{"compound": "LaLuAl2O6", "space_group": "R32", "method": "WC", "calculated band gap [eV]": 4.8}
{"compound": "Re3Ru5", "space_group": "Pmm2, #25", "method": "DFT (PBEsol)", "calculated band gap [eV]": 0.0}
{"compound": "Na2VAlO4", "space_group": "C2/m, #12", "system": "magnetic ordering: ferromagnetic", "method": "revPBE", "calculated band gap [eV]": 0.0}
{"compound": "Cu2AsCl", "space_group": "P-6m2", "system": "at 6 GPa", "method": "DFT (LDA)", "calculated band gap [eV]": 0.0}
{"compound": "TiSi2O6", "space_group": "C2, #5", "system": "+1.5% (001) biaxial strain", "method": "DFT (PBE)", "calculated band gap [eV]": 4.1}
{"compound": "ZrCrN2", "space_group": "P-6m2, #187", "method": "r²SCAN+rVV10", "calculated band gap [eV]": 0.0}
{"compound": "Al2TeO6", "space_group": "Cmmm, #65", "method": "HSE06@PBE", "calculated band gap [eV]": 2.2}
{"compound": "Nb2CN", "space_group": "R-3m, #166", "system": "+1.5% (10-10) biaxial strain", "method": "BLYP", "calculated band gap [eV]": 0.0}
{"compound": "SnSiGe2O8", "space_group": "P2/m", "method": "HSE06@PBE", "calculated band gap [eV]": 3.2}
{"compound": "Mo3SnS8", "space_group": "Pmm2, #25", "method": "PBE+D3(BJ)", "calculated band gap [eV]": 0.0}
{"compound": "Sn3HfTi2O9", "space_group": "P4mm, #99", "method": "hybrid DFT (HSE06)", "calculated band gap [eV]": 2.0}
{"compound": "Zr4Al3C6", "space_group": "P63/mmc, #194", "system": "at 2.5 GPa", "method": "DFT (PBEsol)", "calculated band gap [eV]": 0.0}
{"compound": "CdZnTe2", "space_group": "R3m", "system": "+3.38% shear strain between [1-100] and [11-20]", "method": "DFT (PBEsol)", "calculated band gap [eV]": 0.6}
{"compound": "NbTiO4", "space_group": "P4/mmm, #123", "system": "under uniaxial strain of +1.6% in the [001] direction", "method": "WC", "calculated band gap [eV]": 0.0}
{"compound": "Ru2GaP", "space_group": "P21, #4", "system": "under uniaxial strain of -2% in the [001] direction", "method": "r²SCANh", "remark": "doubtful: the step to a band edge, which was taken from another method's bands, may not hold here", "calculated band gap [eV]": 0.5}
{"compound": "PtMoTeO8", "space_group": "P3m1, #156", "system": "at the lattice parameters of ZrMoTeO8", "method": "HSE06@PBE", "calculated band gap [eV]": 2.5}
{"compound": "RbKCu2O4", "space_group": "Amm2", "system": "-0.8% biaxial strain in the (001) plane", "method": "DFT (PBEsol)", "calculated band gap [eV]": 0.8}
{"compound": "Ga2TeSe", "space_group": "P-6m2", "method": "DFT (r2SCAN)", "calculated band gap [eV]": 0.5, "measured": "GaTe0.5Se0.5 (alloy, monoclinic, C2/m): band gap = 1.8 eV (nanostructure, photoluminescence)"}
{"compound": "Ni3Al5", "space_group": "P4/mmm, #123", "method": "DFT (PBEsol)", "calculated band gap [eV]": 0.0}
{"compound": "Pd2Au3Ag", "space_group": "C2/m", "method": "vdW-DF2", "calculated band gap [eV]": 0.0}
{"compound": "rutile-type iridium(IV) oxide", "system": "under uniaxial strain of -1% in the [001] direction", "method": "DFT (PBE)", "calculated band gap [eV]": 0.0, "measured": "unstrained IrO2 (rutile, P42/mnm): band gap = 0 eV (metallic, no gap)"}
{"compound": "Fe3Co2Pd", "space_group": "P4/mmm", "system": "on the lattice of Fe3Co2Ni", "method": "DFT (PBEsol)", "calculated band gap [eV]": 0.0}
{"compound": "TaNbO4", "space_group": "Pmmm, #47", "method": "rVV10", "calculated band gap [eV]": 0.0}
{"compound": "Sr2RuNbO6", "space_group": "I4/m, #87", "system": "-0.5% (001) biaxial strain", "method": "DFT (PBE)", "calculated band gap [eV]": 0.0}
{"compound": "chalcopyrite silver selenogallate", "space_group": "I-42d, #122", "method": "PBE0@PBE", "calculated band gap [eV]": 2.0, "measured": "band gap = 1.8 eV"}
{"compound": "InGaP2", "space_group": "P3m1, #156", "system": "-1.6% (0001) biaxial strain", "method": "GLLB-SC", "calculated band gap [eV]": 1.3, "measured": "unstrained Ga0.5In0.5P (alloy, F-43m): band gap = 1.85 eV (direct)"}
{"compound": "CaTiB4C4", "space_group": "P4/m, #83", "method": "MS2", "calculated band gap [eV]": 0.0}
{"compound": "Cd3BeSe3Te", "space_group": "P3m1, #156", "method": "DFT (r2SCAN)", "calculated band gap [eV]": 1.3}
{"compound": "FeCoGa2", "space_group": "P4/mmm", "system": "-3.6% uniaxial strain along [110]", "method": "DFT (PBEsol)", "calculated band gap [eV]": 0.0}
{"compound": "CaTaO3", "space_group": "Pm-3m, #221", "method": "DFT (r2SCAN)", "calculated band gap [eV]": 0.0}
{"compound": "InGa3O6", "space_group": "Cm, #8", "system": "at 9 GPa", "method": "PBE+D3(BJ)", "calculated band gap [eV]": 2.1, "measured": "(In0.25Ga0.75)2O3 (alloy): band gap = 4.55 eV (film)"}
{"compound": "Ni4AgCuSn2", "space_group": "Pm, #6", "system": "shear strain of +4.5% between the [001] and [010] directions", "method": "DFT (r2SCAN)", "calculated band gap [eV]": 0.0}